Relaxed structures from a DFT study of interstitial Ni in As2Te3 (C2/m)

They can include metastable forms and reference structures, such as a clean host or a free molecule. Learned potentials proposed many of the starting structures, and made any amorphous part.

A periodic cell (20 As, 1 Ni and 30 Te atoms, charge +2, net moment 2 μB), relaxed in DD-RSH-CAM:
51
Lattice="-0.8559 0 9.9521 7.3066 -10.0542 0.0239 7.3066 10.0542 0.0239" pbc="T T T"
Te 5.543 6.032 0.133
Te 12.672 0.083 0.418
Te 5.367 1.927 0.397
Te 5.339 -5.961 0.518
Te 5.342 -2.083 0.522
As 10.344 -4.024 0.959
As 2.783 -2.101 1.409
As 10.125 0.214 1.43
As 2.819 1.796 1.403
As 10.087 4.113 1.434
Te 7.237 4.029 2.568
Te 7.236 8.036 2.564
Te 7.342 -8.088 2.66
Te 7.347 0.044 2.67
Te 7.561 -4.022 2.991
Te 3.452 -0.101 3.393
Te 10.761 2.111 3.416
Te 3.35 -4.022 3.492
Ni 10.35 -4.024 3.528
Te 10.949 -1.542 3.598
Te 3.634 3.545 3.581
As 0.921 -0.079 4.098
As 8.232 2.091 4.127
As 8.124 6.033 4.118
As 8.385 -6.259 4.331
As 8.397 -1.787 4.337
As 5.358 1.911 5.844
As 5.368 6.033 5.811
As 5.542 -6.009 5.923
As 5.548 -2.036 5.924
As 12.658 0.1 5.862
Te 10.164 -4.022 6.48
Te 3.019 -2.046 6.541
Te 10.32 4.059 6.568
Te 10.168 0.14 6.726
Te 2.866 1.868 6.702
Te 6.287 3.964 7.297
Te 6.283 8.102 7.294
Te 6.356 -8.036 7.463
Te 6.485 -4.024 7.471
Te 6.363 -0.011 7.467
As 10.957 -1.818 8.522
As 3.654 3.826 8.498
As 3.677 -4.021 8.623
As 3.616 -0.138 8.58
As 10.918 2.15 8.607
Te 1.049 -0.107 9.541
Te 8.414 6.032 9.529
Te 8.414 -6.069 9.605
Te 8.412 -1.98 9.609
Te 8.354 2.116 9.568

A periodic cell (20 As, 1 Ni and 30 Te atoms), relaxed in DD-RSH-CAM:
51
Lattice="-0.8559 0 9.9521 7.3066 -10.0542 0.0239 7.3066 10.0542 0.0239" pbc="T T T"
Te 5.402 -6.009 0.437
Te 5.396 -2.001 0.375
Te 5.372 2.002 0.379
Te 12.612 -0.03 0.523
Te 5.335 5.956 0.532
As 2.874 -1.988 1.427
As 2.852 2.035 1.411
As 10.04 -4.04 1.529
As 10.158 4.046 1.495
As 9.979 -0.037 1.609
Te 7.437 -8.133 2.632
Te 7.322 -4.113 2.632
Te 7.503 8.062 2.723
Te 7.375 -0.104 2.807
Te 7.548 4.017 2.913
Te 3.667 -4.004 3.417
Te 3.648 0.001 3.399
Te 11.106 2.003 3.438
Te 10.846 -2.053 3.482
Te 3.469 3.996 3.476
As 8.246 -6.083 4.146
As 1.154 0 4.201
As 8.508 6.113 4.286
As 8.395 -2.066 4.366
As 8.861 2.426 4.669
Ni 8.292 0.207 5.076
As 5.119 -2.062 5.681
As 5.209 2.066 5.723
As 5.125 -6.105 5.787
As 12.527 -0.021 5.832
As 5.272 6.051 5.84
Te 2.697 -2.009 6.64
Te 2.764 2.033 6.638
Te 10.1 -4.026 6.672
Te 9.946 4.034 6.704
Te 10.088 -0.073 6.821
Te 6.244 0.002 7.079
Te 6.165 -4.034 7.165
Te 6.191 -8.069 7.275
Te 6.257 4.003 7.277
Te 6.262 8.059 7.315
As 3.524 0.06 8.512
As 3.568 4.028 8.638
As 3.621 -3.969 8.699
As 10.892 -2.126 8.799
As 10.835 1.948 8.789
Te 1.05 0.005 9.614
Te 8.35 -6.054 9.656
Te 8.341 -2.045 9.71
Te 8.38 6.022 9.719
Te 8.307 1.981 9.758

A periodic cell (20 As, 1 Ni and 30 Te atoms, charge +3, net moment 1 μB), relaxed in DD-RSH-CAM:
51
Lattice="-0.8559 0 9.9521 7.3066 -10.0542 0.0239 7.3066 10.0542 0.0239" pbc="T T T"
Te 12.708 -0.016 0.335
Te 5.348 1.981 0.33
Te 5.454 5.941 0.282
Te 5.487 -5.934 0.42
Te 5.368 -1.897 0.402
As 10.124 0.015 1.203
As 10.246 -4.1 1.415
As 2.8 -1.925 1.385
As 2.836 2.01 1.387
As 10.273 4.262 1.523
Te 7.467 -7.999 2.744
Te 7.47 8.027 2.735
Te 7.632 -3.981 2.823
Te 7.582 4.041 2.801
Te 7.63 -0.037 2.897
Te 3.707 3.973 3.331
Te 3.674 -3.927 3.377
Te 11.207 -2.006 3.44
Te 3.57 0.008 3.371
Te 11.212 2.051 3.483
As 1.092 0.029 4.199
As 8.684 2.021 4.184
As 8.552 -6.041 4.271
As 8.502 6.079 4.294
As 8.717 -2.054 4.383
As 4.952 6.343 5.352
As 5.083 1.943 5.625
As 5.186 -6.065 5.669
As 5.396 -2.04 5.733
As 12.416 0.178 5.659
Te 2.895 -2.031 6.545
Te 9.958 -4.024 6.593
Te 9.988 -0.084 6.635
Te 2.645 1.986 6.599
Te 10.062 4.138 6.701
Ni 8.311 2.03 6.776
Te 6.218 3.879 6.993
Te 6.151 8.075 6.968
Te 6.217 -7.991 7.192
Te 6.286 -4.056 7.219
Te 6.185 0.049 7.218
As 3.628 3.952 8.514
As 3.68 -3.855 8.628
As 11.004 -2.077 8.583
As 3.471 0.042 8.555
As 11.062 2.165 8.765
Te 8.414 -5.995 9.61
Te 8.435 -2.027 9.638
Te 0.982 -0.001 9.581
Te 8.404 2.107 9.648
Te 8.416 6.055 9.652

A periodic cell (20 As and 30 Te atoms), relaxed in DD-RSH-CAM:
50
Lattice="-0.8559 0 9.9521 7.3066 -10.0542 0.0239 7.3066 10.0542 0.0239" pbc="T T T"
Te 5.354 -6.04 0.344
Te 5.369 -1.993 0.311
Te 12.677 -0.011 0.446
Te 5.39 2.03 0.356
Te 5.394 6.049 0.431
As 10.151 -3.998 1.397
As 2.881 -1.969 1.419
As 10.145 -0.046 1.436
As 2.874 2.086 1.381
As 10.14 3.962 1.444
Te 7.334 -4.02 2.501
Te 7.428 -8.065 2.635
Te 7.365 0.021 2.584
Te 7.451 4.06 2.753
Te 7.501 8.058 2.788
Te 3.686 -4.032 3.383
Te 10.762 -2.023 3.45
Te 3.658 0.059 3.364
Te 10.87 1.962 3.412
Te 3.495 4.074 3.405
As 8.285 -5.989 4.083
As 8.239 -2.034 4.068
As 1.184 0.04 4.19
As 8.373 1.987 4.164
As 8.534 6.047 4.258
As 5.145 -2.021 5.69
As 5.24 -6.044 5.767
As 5.368 2.038 5.81
As 12.795 -0.005 5.921
As 5.565 6.057 5.923
Te 10.35 -3.994 6.557
Te 2.7 -1.983 6.596
Te 10.281 -0.038 6.581
Te 2.878 2.089 6.572
Te 10.078 3.975 6.621
Te 6.205 -4.001 7.18
Te 6.25 -0.051 7.201
Te 6.32 -7.979 7.342
Te 6.41 3.982 7.399
Te 6.439 8.073 7.484
As 3.559 0.043 8.511
As 3.532 -4.037 8.576
As 10.944 -2.011 8.586
As 10.888 1.966 8.591
As 3.657 4.063 8.562
Te 8.399 -2.013 9.539
Te 8.415 -5.998 9.558
Te 1.064 0.029 9.619
Te 8.367 1.987 9.621
Te 8.34 6.027 9.703

A periodic cell (20 As, 1 Ni and 30 Te atoms, charge +2, net moment 2 μB), relaxed in HSE06 with forces of up to 0.12 eV/Å left:
51
Lattice="-0.8559 0 9.9521 7.3066 -10.0542 0.0239 7.3066 10.0542 0.0239" pbc="T T T"
Te 5.584 6.033 0.128
Te 12.65 0.075 0.416
Te 5.343 1.935 0.394
Te 5.323 -5.971 0.497
Te 5.324 -2.071 0.5
As 10.423 -4.024 1.011
As 2.784 -2.102 1.4
As 10.132 0.209 1.448
As 2.823 1.801 1.423
As 10.089 4.114 1.424
Te 7.251 4.032 2.574
Te 7.25 8.031 2.57
Te 7.35 -8.082 2.702
Te 7.355 0.037 2.71
Te 7.695 -4.023 2.966
Ni 10.355 -4.023 3.429
Te 3.459 -0.083 3.398
Te 10.769 2.092 3.422
Te 3.366 -4.022 3.473
Te 10.942 -1.58 3.58
Te 3.627 3.585 3.56
As 0.937 -0.085 4.093
As 8.249 2.094 4.121
As 8.155 6.032 4.101
As 8.419 -6.248 4.353
As 8.43 -1.799 4.357
As 5.316 1.916 5.847
As 5.369 6.033 5.776
As 5.512 -6.006 5.934
As 5.518 -2.037 5.935
As 12.617 0.095 5.868
Te 10.173 -4.022 6.385
Te 3.002 -2.037 6.553
Te 10.302 4.051 6.578
Te 10.136 0.122 6.742
Te 2.836 1.887 6.722
Te 6.269 3.97 7.271
Te 6.268 8.095 7.267
Te 6.342 -8.036 7.442
Te 6.344 -0.009 7.447
Te 6.458 -4.023 7.47
As 10.937 -1.81 8.542
As 3.631 3.821 8.521
As 3.669 -4.021 8.629
As 3.584 -0.147 8.582
As 10.889 2.159 8.607
Te 8.433 -6.042 9.65
Te 1.05 -0.107 9.551
Te 8.356 2.115 9.576
Te 8.42 6.031 9.554
Te 8.433 -2.006 9.652

A periodic cell (20 As, 1 Ni and 30 Te atoms, charge +1, net moment 1 μB), relaxed in HSE06:
51
Lattice="-0.8559 0 9.9521 7.3066 -10.0542 0.0239 7.3066 10.0542 0.0239" pbc="T T T"
Te 5.368 -1.946 0.253
Te 5.27 -6.105 0.373
Te 12.678 -0.095 0.445
Te 5.383 2.068 0.362
Te 5.375 6.056 0.422
As 3.085 -1.343 1.331
As 2.889 2.301 1.346
As 10.138 -3.954 1.383
As 10.172 -0.151 1.436
As 10.066 3.694 1.421
Ni 9.225 6.993 2.325
Te 7.317 -4.029 2.506
Te 7.342 -0.081 2.637
Te 7.355 -7.951 2.659
Te 7.46 3.804 2.784
Te 7.197 8.258 3.012
Te 3.597 0.187 3.419
Te 10.873 1.861 3.403
Te 3.485 4.075 3.391
Te 3.792 -4.253 3.531
Te 10.741 -2.062 3.484
As 8.263 -5.941 4.089
As 8.218 -2.099 4.103
As 1.047 0.208 4.204
As 8.393 1.792 4.213
As 8.594 5.72 4.24
As 5.084 -2.115 5.741
As 5.439 2.056 5.839
As 5.109 -6.022 5.871
As 5.588 6.016 5.936
As 12.777 -0.027 5.955
Te 10.381 -4.042 6.547
Te 2.923 2.079 6.524
Te 2.657 -1.995 6.631
Te 10.259 -0.069 6.597
Te 9.98 3.913 6.778
Te 6.177 -0.071 7.249
Te 6.111 -4.027 7.292
Te 6.256 -8.012 7.398
Te 6.408 3.967 7.487
Te 6.413 8.039 7.489
As 3.509 0.09 8.318
As 10.954 -2.026 8.562
As 10.874 1.91 8.594
As 3.704 4.123 8.601
As 3.335 -4.091 8.763
Te 8.427 -5.937 9.537
Te 8.406 -2.038 9.53
Te 1.023 0.185 9.515
Te 8.345 1.851 9.633
Te 8.155 5.933 9.87

A periodic cell (20 As, 1 Ni and 30 Te atoms), relaxed in r2SCAN+rVV10 with forces of up to 0.11 eV/Å left:
51
Lattice="-0.8559 0 9.9521 7.3066 -10.0542 0.0239 7.3066 10.0542 0.0239" pbc="T T T"
Te 5.349 -6.044 0.418
Te 5.409 -2.007 0.387
Te 5.401 1.999 0.401
Te 12.639 -0.039 0.49
Te 5.343 5.971 0.525
As 2.873 -1.974 1.429
As 2.869 2.05 1.402
As 9.998 -4.027 1.534
As 10.116 4.041 1.488
As 9.992 -0.015 1.639
Te 7.449 -8.137 2.632
Te 7.372 -4.131 2.717
Te 7.494 8.053 2.723
Te 7.397 -0.031 2.886
Te 7.521 4.029 2.973
Te 3.688 -4.016 3.383
Te 3.644 -0.013 3.389
Te 11.105 1.995 3.407
Te 10.848 -2.065 3.482
Te 3.508 3.983 3.46
As 8.285 -6.112 4.19
As 1.141 -0.005 4.201
As 8.534 6.115 4.312
As 8.387 -1.949 4.411
As 8.864 2.374 4.71
Ni 8.149 0.295 5.26
As 5.141 -6.111 5.744
As 5.138 -2.09 5.687
As 5.225 2.072 5.705
As 12.525 -0.022 5.772
As 5.28 6.048 5.818
Te 2.713 -2.012 6.635
Te 2.767 2.027 6.623
Te 10.105 -4.057 6.663
Te 9.929 4.037 6.652
Te 10.056 -0.104 6.769
Te 6.303 0.007 7.049
Te 6.201 -8.075 7.234
Te 6.194 -4.083 7.167
Te 6.288 4.001 7.265
Te 6.269 8.065 7.272
As 3.516 0.092 8.512
As 3.573 4.059 8.635
As 3.61 -3.937 8.719
As 10.865 -2.132 8.803
As 10.809 1.919 8.789
Te 8.345 -6.065 9.625
Te 1.057 0.01 9.581
Te 8.304 -2.06 9.707
Te 8.369 6.023 9.693
Te 8.28 1.951 9.756

A periodic cell (20 As, 1 Ni and 30 Te atoms), relaxed in HSE06:
51
Lattice="-0.8559 0 9.9521 7.3066 -10.0542 0.0239 7.3066 10.0542 0.0239" pbc="T T T"
Te 5.336 -6.017 0.415
Te 12.698 0.016 0.399
Te 5.377 6.044 0.379
Te 5.304 -1.974 0.463
Te 5.316 2.071 0.509
As 10.186 -4.06 1.432
As 10.198 -0.04 1.458
As 2.699 2.016 1.522
As 10.135 3.997 1.49
As 2.689 -2.007 1.631
Te 7.458 -3.925 2.627
Te 7.391 -7.926 2.707
Te 7.518 -0.006 2.72
Te 7.428 8.09 2.887
Te 7.558 3.992 2.992
Te 3.793 -4.01 3.381
Te 10.953 -1.99 3.408
Te 10.993 2.005 3.404
Te 3.517 0.052 3.467
Te 3.502 4.071 3.457
As 8.294 -5.944 4.16
As 8.464 -2.006 4.188
As 8.552 1.916 4.297
As 1.082 -0.06 4.387
As 8.88 5.655 4.691
Ni 8.172 7.741 5.237
As 12.436 0.076 5.716
As 5.218 5.977 5.72
As 5.122 -5.954 5.756
As 5.19 -1.983 5.784
As 5.264 1.998 5.841
Te 2.802 2.047 6.648
Te 9.934 4.018 6.625
Te 10.079 -4.035 6.654
Te 2.746 -1.918 6.748
Te 10.028 -0.003 6.658
Te 6.295 8.045 7.021
Te 6.166 -7.98 7.152
Te 6.17 -3.992 7.232
Te 6.28 4.042 7.248
Te 6.25 -0.021 7.276
As 10.822 -2.109 8.522
As 3.563 3.978 8.635
As 10.897 1.932 8.742
As 3.485 -3.928 8.772
As 3.543 0.116 8.785
Te 8.395 -2.021 9.616
Te 8.368 -5.998 9.655
Te 1.017 0.049 9.718
Te 8.38 2.015 9.718
Te 8.293 6.084 9.78

A periodic cell (20 As, 1 Ni and 30 Te atoms, charge +2), relaxed in DD-RSH-CAM:
51
Lattice="-0.8559 0 9.9521 7.3066 -10.0542 0.0239 7.3066 10.0542 0.0239" pbc="T T T"
Te 5.516 6.039 0.303
Te 5.377 -5.991 0.441
Te 12.679 0.063 0.415
Te 5.378 1.952 0.386
Te 5.378 -2.05 0.453
As 10.32 -4.026 1.153
As 2.834 -2.092 1.419
As 2.813 1.833 1.411
As 10.137 4.098 1.433
As 10.117 0.157 1.455
Te 7.411 -8.105 2.636
Te 7.407 0.051 2.642
Te 7.341 4.034 2.663
Te 7.357 8.032 2.657
Te 7.352 -4.023 2.81
Te 3.554 -0.026 3.38
Te 10.838 2.029 3.435
Te 3.5 -4.023 3.467
Te 10.952 -1.671 3.531
Te 3.647 3.666 3.528
Ni 10.084 -4.029 3.577
As 1.042 -0.047 4.144
As 8.384 -6.151 4.224
As 8.386 -1.901 4.226
As 8.328 2.058 4.174
As 8.294 6.033 4.189
As 5.433 -2.006 5.843
As 5.462 6.035 5.795
As 5.434 -6.038 5.851
As 12.621 0.045 5.866
As 5.304 1.983 5.851
Te 10.218 -4.014 6.251
Te 2.929 -2.014 6.556
Te 10.235 4.035 6.584
Te 10.139 0.057 6.741
Te 2.824 1.963 6.734
Te 6.39 -4.019 7.346
Te 6.295 3.993 7.346
Te 6.288 8.08 7.342
Te 6.306 -8.032 7.415
Te 6.301 -0.013 7.411
As 3.57 -0.09 8.539
As 3.695 -4.023 8.603
As 10.955 -1.837 8.621
As 10.867 2.103 8.568
As 3.651 3.854 8.6
Te 1.029 -0.1 9.567
Te 8.335 2.102 9.589
Te 8.432 6.026 9.604
Te 8.404 -6.022 9.681
Te 8.4 -2.029 9.696

A periodic cell (20 As, 1 Ni and 30 Te atoms, charge +2, net moment 2 μB), relaxed in DD-RSH-CAM:
51
Lattice="-0.8559 0 9.9521 7.3066 -10.0542 0.0239 7.3066 10.0542 0.0239" pbc="T T T"
Te 5.418 6.03 0.178
Te 12.681 0.099 0.394
Te 5.373 1.914 0.362
Te 5.333 -5.956 0.496
Te 5.329 -2.085 0.493
As 10.21 -4.021 0.951
As 2.776 -2.109 1.39
As 10.16 0.225 1.43
As 2.855 1.785 1.406
As 10.087 4.12 1.418
Te 7.239 4.011 2.565
Te 7.237 8.054 2.569
Te 7.427 -0.007 2.747
Te 7.434 -8.032 2.758
Te 7.418 -4.022 3.214
Te 3.485 -0.115 3.387
Te 10.786 2.124 3.416
Te 3.339 -4.023 3.497
Ni 10.129 -4.026 3.523
Te 11.191 -1.672 3.535
Te 3.902 3.682 3.508
As 0.963 -0.081 4.125
As 8.265 2.089 4.148
As 8.098 6.032 4.108
As 8.606 -6.272 4.421
As 8.59 -1.776 4.41
As 12.595 0.048 5.82
As 5.279 1.961 5.792
As 5.288 6.032 5.751
As 5.576 -6.012 5.929
As 5.575 -2.033 5.929
Te 10.09 -4.019 6.494
Te 3.038 -2.05 6.527
Te 10.344 4.058 6.551
Te 10.11 0.119 6.694
Te 2.793 1.891 6.665
Te 6.225 3.992 7.255
Te 6.23 8.067 7.258
Te 6.34 -8.078 7.446
Te 6.335 0.033 7.448
Te 6.464 -4.023 7.505
As 10.915 -1.823 8.52
As 3.598 3.837 8.486
As 3.644 -4.024 8.558
As 3.65 -0.158 8.595
As 10.955 2.166 8.617
Te 8.385 6.03 9.508
Te 8.373 -6.098 9.596
Te 8.376 -1.946 9.596
Te 1.065 -0.091 9.569
Te 8.374 2.101 9.591

A periodic cell (20 As, 1 Ni and 30 Te atoms, charge +1, net moment 1 μB), relaxed in DD-RSH-CAM:
51
Lattice="-0.8559 0 9.9521 7.3066 -10.0542 0.0239 7.3066 10.0542 0.0239" pbc="T T T"
Te 5.381 -1.953 0.238
Te 5.273 -6.096 0.372
Te 5.399 2.08 0.375
Te 5.392 6.063 0.447
Te 12.698 -0.101 0.471
As 3.113 -1.277 1.315
As 2.876 2.316 1.348
As 10.134 -3.942 1.382
As 10.143 -0.158 1.412
As 10.065 3.682 1.418
Ni 9.156 6.99 2.346
Te 7.267 -4.027 2.469
Te 7.342 -7.925 2.628
Te 7.296 -0.075 2.552
Te 7.462 3.83 2.87
Te 7.06 8.334 3.114
Te 3.594 0.213 3.444
Te 10.865 1.844 3.405
Te 3.461 4.108 3.414
Te 10.672 -2.047 3.512
Te 3.85 -4.289 3.59
As 8.221 -5.918 4.087
As 8.13 -2.082 4.075
As 0.999 0.259 4.224
As 8.361 1.737 4.196
As 8.652 5.569 4.456
As 5.023 -2.153 5.641
As 5.121 -6.066 5.845
As 5.477 2.05 5.802
As 5.662 6.021 5.921
As 12.857 -0.006 5.993
Te 10.43 -4.024 6.53
Te 2.955 2.085 6.519
Te 2.623 -1.991 6.627
Te 10.316 -0.064 6.584
Te 9.967 3.872 6.758
Te 6.086 -4.03 7.235
Te 6.175 -0.095 7.205
Te 6.296 -7.995 7.477
Te 6.432 3.945 7.489
Te 6.454 8.029 7.535
As 3.579 0.104 8.323
As 10.985 -2.034 8.541
As 10.932 1.863 8.642
As 3.721 4.127 8.591
As 3.32 -4.091 8.682
Te 8.425 -5.917 9.519
Te 8.404 -2.041 9.488
Te 1.039 0.228 9.509
Te 8.343 1.846 9.613
Te 8.138 5.901 9.803

A periodic cell (20 As, 1 Ni and 30 Te atoms), relaxed in DD-RSH-CAM with forces of up to 0.13 eV/Å left:
51
Lattice="-0.8559 0 9.9521 7.3066 -10.0542 0.0239 7.3066 10.0542 0.0239" pbc="T T T"
Te 5.397 -6.019 0.419
Te 5.416 -2.011 0.374
Te 5.387 1.996 0.377
Te 12.603 -0.035 0.52
Te 5.33 5.96 0.534
As 2.89 -1.977 1.424
As 2.868 2.033 1.403
As 10.003 -4.033 1.54
As 10.156 4.051 1.471
As 9.981 -0.029 1.619
Te 7.458 -8.147 2.635
Te 7.337 -4.139 2.632
Te 7.532 8.056 2.73
Te 7.367 -0.074 2.838
Te 7.572 4.046 2.934
Te 3.703 -4.016 3.394
Te 3.665 -0.016 3.396
Te 11.113 2.003 3.426
Te 10.813 -2.061 3.505
Te 3.472 3.988 3.464
As 8.249 -6.093 4.145
As 1.169 -0.002 4.205
As 8.556 6.125 4.303
As 8.372 -1.994 4.412
As 8.88 2.445 4.664
Ni 8.265 0.248 5.12
As 5.119 -2.075 5.679
As 5.211 2.061 5.722
As 5.107 -6.099 5.763
As 12.491 -0.019 5.809
As 5.264 6.045 5.828
Te 2.701 -2.022 6.643
Te 2.769 2.024 6.638
Te 10.098 -4.038 6.683
Te 9.919 4.029 6.687
Te 10.064 -0.074 6.826
Te 6.251 -0.005 7.073
Te 6.171 -8.062 7.247
Te 6.154 -4.064 7.159
Te 6.258 4.003 7.27
Te 6.25 8.06 7.287
As 3.541 0.067 8.523
As 3.568 4.051 8.64
As 3.619 -3.956 8.697
As 10.876 -2.132 8.807
As 10.826 1.943 8.792
Te 1.063 -0.004 9.612
Te 8.353 -6.074 9.657
Te 8.326 -2.045 9.722
Te 8.384 6.021 9.719
Te 8.296 1.964 9.757

A periodic cell (20 As, 1 Ni and 30 Te atoms), relaxed in DD-RSH-CAM:
51
Lattice="-0.8559 0 9.9521 7.3066 -10.0542 0.0239 7.3066 10.0542 0.0239" pbc="T T T"
Te 5.433 -6.081 0.427
Te 5.468 -2.008 0.396
Te 5.392 2.01 0.41
Te 12.604 -0.059 0.586
Te 5.343 5.96 0.606
As 2.963 -2.033 1.439
As 2.886 2.028 1.447
As 10.19 4.018 1.414
As 10.002 -4.059 1.58
As 9.972 -0.064 1.581
Te 7.282 -4.275 2.573
Te 7.505 8.12 2.642
Te 7.464 -8.181 2.715
Te 7.267 -0.048 2.679
Te 7.433 4.082 2.661
Te 3.607 -4.071 3.429
Te 3.696 -0.031 3.451
Te 10.932 1.996 3.508
Te 3.468 4.005 3.517
Te 10.645 -2.06 3.579
As 8.383 6.092 4.117
As 8.236 -6.11 4.193
As 8.134 -1.997 4.222
As 1.196 -0.046 4.231
As 8.763 2.82 4.654
Ni 8.269 0.436 5.067
As 5.143 -2.058 5.645
As 5.142 2.123 5.684
As 5.174 -6.12 5.835
As 12.558 -0.052 5.852
As 5.303 6.04 5.855
Te 10.138 -4.019 6.719
Te 2.749 -2.044 6.666
Te 2.733 2.05 6.692
Te 10.048 4.012 6.842
Te 10.142 -0.107 6.855
Te 6.271 0.062 6.982
Te 6.231 -4.025 7.146
Te 6.23 -8.118 7.312
Te 6.28 3.998 7.265
Te 6.294 8.031 7.335
As 3.525 0.068 8.529
As 3.723 -3.947 8.687
As 3.59 4.063 8.669
As 10.92 -2.163 8.85
As 10.868 1.902 8.757
Te 8.384 -6.087 9.679
Te 8.348 -2.09 9.716
Te 1.119 -0.026 9.652
Te 8.322 1.936 9.694
Te 8.469 6.03 9.684

A periodic cell (20 As, 1 Ni and 30 Te atoms), relaxed in r2SCAN+rVV10 with forces of up to 0.15 eV/Å left:
51
Lattice="-0.8559 0 9.9521 7.3066 -10.0542 0.0239 7.3066 10.0542 0.0239" pbc="T T T"
Te 5.38 -6.059 0.413
Te 5.43 -2.01 0.379
Te 5.402 1.999 0.411
Te 12.608 -0.026 0.494
Te 5.308 5.985 0.536
As 2.893 -2.008 1.415
As 2.88 2.039 1.433
As 10.158 4.033 1.473
As 9.995 -4.013 1.56
As 10.008 -0.007 1.597
Te 7.446 -8.134 2.661
Te 7.333 -4.129 2.713
Te 7.478 8.063 2.681
Te 7.365 -0.007 2.876
Te 7.519 4.005 2.919
Te 3.648 -4.027 3.413
Te 3.655 -0.022 3.425
Te 11.079 1.991 3.407
Te 10.808 -2.047 3.493
Te 3.494 4.003 3.469
As 8.274 -6.097 4.195
As 1.141 -0.025 4.191
As 8.46 6.106 4.248
As 8.334 -1.962 4.356
As 8.845 2.385 4.687
Ni 8.128 0.302 5.258
As 5.163 -2.067 5.703
As 5.209 2.084 5.722
As 5.163 -6.107 5.756
As 12.582 -0.053 5.808
As 5.3 6.054 5.837
Te 2.744 -2.027 6.649
Te 2.759 2.034 6.646
Te 10.121 -4.043 6.679
Te 10.077 -0.109 6.732
Te 9.98 4.018 6.666
Te 6.308 0.029 7.057
Te 6.218 -8.083 7.244
Te 6.221 -4.073 7.163
Te 6.273 4.014 7.287
Te 6.292 8.05 7.325
As 3.512 0.064 8.524
As 3.654 -3.961 8.686
As 10.803 1.928 8.705
As 3.556 4.053 8.657
As 10.843 -2.112 8.797
Te 1.065 0.005 9.613
Te 8.337 -6.072 9.666
Te 8.289 -2.056 9.698
Te 8.291 1.963 9.721
Te 8.403 6.032 9.681

A periodic cell (20 As, 1 Ni and 30 Te atoms, charge +1, net moment 1 μB), relaxed in DD-RSH-CAM:
51
Lattice="-0.8559 0 9.9521 7.3066 -10.0542 0.0239 7.3066 10.0542 0.0239" pbc="T T T"
Te 12.702 -0.053 0.27
Te 5.279 -5.961 0.38
Te 5.388 -1.918 0.443
Te 5.398 1.986 0.443
Te 5.416 5.958 0.375
As 10.428 -0.718 1.341
As 2.836 1.927 1.35
As 10.201 -4.321 1.373
As 2.843 -1.856 1.39
As 10.061 4.363 1.413
Ni 9.148 1.055 2.336
Te 7.287 -8.028 2.486
Te 7.351 -4.142 2.645
Te 7.305 8.13 2.559
Te 7.455 4.217 2.844
Te 7.067 -0.299 3.096
Te 3.55 -3.852 3.383
Te 3.481 3.929 3.408
Te 10.905 -2.21 3.47
Te 3.368 0.029 3.488
Te 11.148 2.28 3.619
As 8.245 -6.14 4.112
As 0.828 0.075 4.072
As 8.349 6.301 4.193
As 8.316 -2.261 4.256
As 8.644 2.487 4.438
As 12.33 0.14 5.662
As 5.457 5.984 5.794
As 5.113 -6.003 5.851
As 5.632 2.012 5.904
As 5.54 -2.003 5.955
Te 10.242 -4.091 6.543
Te 3.105 2.01 6.521
Te 3.003 -1.959 6.569
Te 9.929 -0.024 6.652
Te 9.962 4.157 6.768
Te 6.088 -8.039 7.234
Te 6.184 8.131 7.187
Te 6.287 -4.058 7.473
Te 6.436 0.013 7.519
Te 6.425 4.08 7.463
As 10.89 -2.107 8.337
As 3.666 0.017 8.531
As 3.621 -3.881 8.618
As 3.719 3.918 8.588
As 10.639 2.087 8.712
Te 8.424 -6.141 9.532
Te 8.359 -2.23 9.537
Te 1.093 0.021 9.476
Te 8.338 6.198 9.615
Te 8.136 2.138 9.8

A periodic cell (20 As, 1 Ni and 30 Te atoms, charge +1, atomic moments summing to 0.8 μB), relaxed in r2SCAN+rVV10:
51
Lattice="-0.8559 0 9.9521 7.3066 -10.0542 0.0239 7.3066 10.0542 0.0239" pbc="T T T"
Te 5.348 -5.986 0.399
Te 5.377 -1.946 0.42
Te 12.811 -0.047 0.356
Te 5.348 2.024 0.38
Te 5.392 5.996 0.391
As 10.155 -4.168 1.368
As 10.427 -0.478 1.383
As 2.814 1.989 1.43
As 2.851 -1.947 1.454
As 10.112 4.19 1.456
Ni 9.203 1.268 2.101
Te 7.394 -8.034 2.732
Te 7.36 -4.061 2.665
Te 7.223 -0.083 2.734
Te 7.477 4.071 2.84
Te 7.406 8.092 2.788
Te 3.604 -3.976 3.42
Te 3.552 4.052 3.408
Te 10.849 -2.092 3.483
Te 3.569 0.057 3.45
Te 11.121 2.113 3.532
As 8.343 -6.019 4.203
As 8.281 -2.074 4.179
As 1.077 0.039 4.242
As 8.546 2.022 4.236
As 8.434 6.122 4.297
As 5.207 -6.031 5.807
As 5.248 -1.997 5.817
As 12.505 0.073 5.771
As 5.296 2.011 5.792
As 5.354 5.998 5.772
Te 10.156 -3.998 6.585
Te 2.756 -1.997 6.615
Te 2.811 2.054 6.606
Te 10.065 0.021 6.673
Te 10.061 4.053 6.747
Te 6.242 8.059 7.242
Te 6.239 -8.023 7.27
Te 6.237 -3.983 7.314
Te 6.258 0.013 7.303
Te 6.298 4.003 7.321
As 10.931 -2.096 8.472
As 3.585 -4.009 8.606
As 3.572 0.01 8.588
As 3.602 3.965 8.566
As 10.8 2.044 8.659
Te 8.344 -6.064 9.591
Te 8.364 -2.081 9.572
Te 1.032 0.007 9.631
Te 8.234 2.077 9.668
Te 8.348 6.107 9.695
